DFT results

WNiCa2O6 [P21/c, no. 14] by r2SCAN+rVV10 → atomic volume 11.3 Å³ per atom [observed: volume = 11.50 Å³/atom (diffraction)]
ordered Mg0.25Cd0.75Se0.25S0.25Te0.5 [Cm, no. 8] by PET-OMat-S (machine-learned potential) → atomic volume 31.1 Å³ per atom
V6CrOsRu4 [Immm] by r2SCAN+rVV10 → atomic volume 13.1 Å³ per atom
Y4CBiSb [Cmcm] by DFT-PBEsol → atomic volume 25.3 Å³ per atom
Au5Ta [C2/m, no. 12] by EAM (force field) (remark: doubtful: it relaxed to a cell whose proportions differ from the given one's by over 8%) → atomic volume 17.4 Å³ per atom
HfGa2CdO6 [P-3m1, no. 164] by DFT-HSE06 → atomic volume 11.8 Å³ per atom
Zn2Ag2Ba [Fmmm, no. 69] by DFT-HSE06 → atomic volume 24.1 Å³ per atom
TaVB3 [Cmcm] by DFT-r2SCAN → atomic volume 9.1 Å³ per atom